DFT results

Q: What does PBEsol give for Cs2NaTaSe4 (I-42m)?
A: The static permittivity is 8.

Q: What does MACE-MPA-0 (machine-learned potential) give for Hf3ZrNb2N6 (P-6m2)?
A: The energy of formation is -1.5 eV/atom.

Q: What does LDA give for AlCu3 (#194)?
A: The density of states within about 0.2 eV of the Fermi level is 0.301 states/eV per atom.

Q: What does LDA give for FeIr3 (P4/mmm) (+2.4% biaxial strain in the (110) plane)?
A: The density of states within about 0.4 eV of the Fermi level is 1.133 states/eV per atom and the largest spin moment on one atom is 2.421 μB.

Task: estimate the r2SCAN result for Ga3NP2 (#119) (uniaxially strained by -2% along [001]).
Answer: volume 17 Å³/atom

Q: What does r²SCAN+D3(BJ) give for 1T-SnSe2 (P-3m1) (at 2 GPa)?
A: The change in volume is -5.778 %.

Q: What does PBEsol give for BiNa3S4 (#217) (remark: doubtful: two programs disagree under PBEsol)?
A: The lowest optical phonon at the zone centre (negative if imaginary) is 75.19 cm⁻¹.

Q: What does HSE12s give for Zn2Ba2Sb2O (#194)?
A: The calculated smallest direct gap is 1.392 eV.

Task: estimate the PBEsol result for AlCo2Ge2 (#164) (+1% isotropic strain within the (0001) plane) (remark: without LO-TO splitting).
Answer: top optical phonon 346 cm-1

Task: estimate the HSEsol result for SnGe4C (#156).
Answer: calculated band gap 0.0 eV

Task: estimate the PBEsol result for zinc monoxide (ZnO) (#156) (-1.2% isotropic strain within the (0001) plane).
Answer: energy relative to the unstrained cell 2.472 meV/atom and mean in-plane stress, positive in tension -2.793 GPa

Q: What does r2SCAN give for PdNi2Zn3 (P4/mmm)?
A: The volume is 12 Å³/atom.

Task: estimate the HSEsol result for cinnabar-type mercury(II) selenide (in the unit cell of CdSe).
Answer: highest zone-centre vibration of the computed cell 225.3 cm⁻¹

Task: estimate the PBEsol result for Mo3Ag2Cu3 (Amm2).
Answer: lowest optical phonon at the zone centre (negative if imaginary) 65.84 cm⁻¹

Q: What does PBEsol give for SnSi3 (#164)?
A: The volume is 23 Å³/atom.

Task: estimate the HISS result for Hf2N2S (#194).
Answer: calculated band gap 2.2 eV

Task: estimate the HSE06 result for SnSi2Ge3N8 (#6).
Answer: mean electron mass 0.33 m_e

Q: What does vdW-DF-cx give for ScInNa2S4 (#164)?
A: The energy of formation is -1.6 eV/atom.

Task: estimate the EAM (force field) result for AlAuNiZr (#164).
Answer: bulk modulus 109 GPa

As measured, unstrained GaSe (P63/mmc) has a volume of 24.24 Å³/atom (diffraction).
Q: What does HSE06+D3 give for gamma-gallium monoselenide (uniaxially strained by +2.4% along [1-100])?
A: The volume is 25 Å³/atom.

Task: estimate the PBEsol result for Zr2TaIn (P4/mmm).
Answer: lattice constant a 3.509 Å, lattice constant c 6.690 Å, density 9.637 g/cm³ and mean distance to the nearest neighbour 2.966 Å

Task: estimate the LAK result for WVCN (#31) (in the unit cell of NbWCN).
Answer: density of states within about 0.2 eV of the Fermi level 0.107 states/eV per atom

Q: What does PBEsol give for Zn3Mg2S4Se (#119)?
A: The mean electron mass is 0.19 m_e.

Q: What does LDA give for PbAuAs (#160) (remark: doubtful: the gap is so narrow that the bands may be crossed or inverted)?
A: The calculated band gap is 0.1 eV.

Q: What does HISS give for Zn2ZrY (#225)?
A: The elastic constant C44 is 70.81 GPa, the Poisson's ratio (Hill average) is 0.254, the longitudinal speed of sound in a polycrystal is 4.945 km/s, the transverse speed of sound in a polycrystal is 2.839 km/s and the elastic Debye temperature is 342.9 K.

Q: What does PBEsol give for Li3Te2 (P4mm) (remark: doubtful: the cell is unstable against strain in DFT)?
A: The elastic constant C11 is 9.78 GPa, the elastic constant C12 is 46.56 GPa, the elastic constant C13 is 9.82 GPa, the elastic constant C33 is 39.85 GPa and the elastic constant C44 is 4.90 GPa.

Task: estimate the SG4 result for ZnLi2Br3Cl (#8).
Answer: mean electronic relative permittivity 2.980 and long-wavelength refractive index (mean over directions) 1.726

Q: What does r2SCAN give for FeRuBaO6 (#149) (remark: doubtful)?
A: The lowest optical phonon at the zone centre (negative if imaginary) is 91.12 cm⁻¹.

Q: What does r2SCAN give for HgPbSeTe (#8) (remark: doubtful: the gap is so narrow that the bands may be inverted)?
A: The hole mass (harmonic mean over directions) is 0.205 m_e.

Q: What does PBEsol give for Hg3Cd3Se5Te (#156) (-1.5% isotropic strain within the (10-10) plane)?
A: The lowest optical phonon at the zone centre (negative if imaginary) is 14.63 cm⁻¹.

Task: estimate the r2SCAN result for K2CdGeS4 (C2).
Answer: calculated smallest direct gap 2.804 eV

Task: estimate the LDA+U+SOC result for Co4MnSc (#216).
Answer: calculated band gap 0.0 eV